DFT results

With SevenNet-0 (machine-learned potential), we obtain for Sn4Ge2SeTe5 (P3m1) (+3% biaxial strain in the (0001) plane) an energy relative to the unstrained cell of 6.883 meV/atom and a mean in-plane stress, positive in tension of 1.115 GPa. Calculations on SrGa2In2 (Imm2) (-0.8% biaxial strain in the (010) plane) with PBE yield a lattice constant a of 4.557 Å, a lattice constant b of 4.931 Å, a lattice constant c of 11.54 Å, a density of 5.851 g/cm³, a mean distance to the nearest neighbour of 2.874 Å and a shortest distance from In to its first shell of neighbours of 2.676 Å. With PBE0@PBE, we obtain for a sheet of SnGeTe2 a theoretical band gap of 1.49 eV. Calculations on baddeleyite (zirconium dioxide) (-2% biaxial strain in the (001) plane) with PBEsol yield a mean electron mass of 1.48 m_e. With MACE-MPA-0 (machine-learned potential), we obtain for Mg2SSe (P-4m2) a lowest optical phonon at the zone centre (negative if imaginary) of 102.4 cm⁻¹. Calculations on HfTaSiO6 (Imm2) with SevenNet-0 (machine-learned potential) yield an energy of formation of -2.51 eV/atom. With rSCAN, we obtain for Ni3Te2 (P21/m) a density of states within about 0.2 eV of the Fermi level of 0.759 states/eV per atom. Calculations on NaAgCl2 (P-3m1) (-1.5% biaxial strain in the (0001) plane) with PBE yield a theoretical smallest direct gap of 1.652 eV. Calculations on AlB2-type YB2 (P6/mmm) with MACE-MPA-0 (machine-learned potential) yield an energy of formation of -0.58 eV/atom. Calculations on GaY2BN4 (P3m1) with PBEsol yield a mean electron mass of 0.21 m_e. Calculations on Al2TaNbN4O2 (P1) (-2% biaxial strain in the (001) plane) with PBE yield a longest distance from Al to its first shell of neighbours of 1.903 Å and a strain normal to the (001) plane of 1.959 %. With RPBE, we obtain for Ba8Sb4OH2 (I4/mmm) (+2.4% biaxial strain in the (001) plane) a theoretical smallest direct gap of 1.071 eV. With PET-OMAD-S (machine-learned potential), we obtain for NbReS2Te2 (Pmn21) (remark: doubtful: it includes the strain energy of another functional's geometry) an energy of formation of -0.49 eV/atom. Calculations on MnFeNi6 (P4/mmm) (+2.4% biaxial strain in the (110) plane) with PBEsol yield a lattice constant a of 3.517 Å, a lattice constant c of 7.174 Å, a density of 8.669 g/cm³, a mean distance to the nearest neighbour of 2.440 Å, a shortest distance from Ni to its first shell of neighbours of 2.440 Å and a longest distance from Ni to its first shell of neighbours of 2.534 Å. Calculations on GaAlN2 (P3m1) with PET-OMat-S+D3(BJ) (machine-learned potential) yield an energy of formation of -1.08 eV/atom. With PBE, we obtain for Mg4SSeTe2 (Pm) (at 0.5 GPa) a mean electron mass of 0.22 m_e. Calculations on Ti2PbSnO6 (Pmm2) with PBEsol yield a density of 4.455 g/cm³, a mean distance to the nearest neighbour of 1.972 Å, a lattice constant a of 3.061 Å, a lattice constant b of 9.076 Å, a lattice constant c of 6.945 Å and a mean distance from the Ti site to its 6 nearest neighbours of 2.092 Å. Calculations on CaSnSe2 (R-3m) (+0.75% biaxial strain in the (11-20) plane) with PBE yield a theoretical band gap of 0.99 eV. Calculations on AlB2P2As (I-4m2) with PET-OMAD-S (machine-learned potential) yield a shear modulus (Hill average) of 72.51 GPa, a Young's modulus (Hill average) of 181.2 GPa, an elastic constant C11 of 222.7 GPa, an elastic constant C12 of 44.49 GPa, an elastic constant C13 of 81.83 GPa and an elastic constant C33 of 230.7 GPa. Calculations on SnSi3O8 (C2) with SevenNet-l3i5 (machine-learned potential) yield a bulk modulus of 11 GPa. With revTPSS, we obtain for SnSi2C3 (P3m1) (-3% biaxial strain in the (0001) plane) a volume of 11.9 Å³/atom. With PBEsol, we obtain for CoFe (Cmmm) (-0.5% uniaxial strain along [001]) a spin polarisation near the Fermi level of -64.36 % and a uniaxial stress, positive in tension of -1.281 GPa. With PBE, we obtain for PbCdS2 (P3m1) a theoretical smallest direct gap of 1.893 eV. With PBE+D3(BJ), we obtain for magnesium sulphide (R3m) a volume of 22.7 Å³/atom. In experiments on MgS (Fm-3m), the volume is 17.61 Å³/atom (diffraction). With PBEsol, we obtain for Pb2SnTiO6 (Pmm2) a lowest optical phonon at the zone centre (negative if imaginary) of -32.35 cm⁻¹. Calculations on Ta3V2N5 (Amm2) with LDA yield a volume of 9.6 Å³/atom. With LDA, we obtain for Ta6AgAl (Pm-3) (+0.75% biaxial strain in the (001) plane) a density of 14.95 g/cm³, a mean distance to the nearest neighbour of 2.630 Å, a shortest distance from Al to its first shell of neighbours of 2.854 Å, a longest distance from Al to its first shell of neighbours of 2.878 Å and a strain normal to the (001) plane of -0.518 %. Calculations on HfZrCl8 (P2) (+1.5% biaxial strain in the (001) plane) with r2SCAN+D3(BJ) yield a longest distance from Hf to its first shell of neighbours of 2.637 Å and a strain normal to the (001) plane of -0.561 %. Calculations on a 2D sheet of SnSc2Te4 with PBEsol yield an ionization energy of 5.20 eV. With PBE, we obtain for TaNb3N4 (Pmm2) (remark: doubtful: it includes the strain energy of another functional's geometry) an energy of formation of -1.16 eV/atom. With PBEsol, we obtain for BaCaCr2O6 (P4/mmm) (-2% biaxial strain in the (001) plane) (remark: not the ground state) a strain normal to the (001) plane of 2.670 %. With PBE, we obtain for TaW3S8 (Cm) a theoretical band gap of 0.00 eV.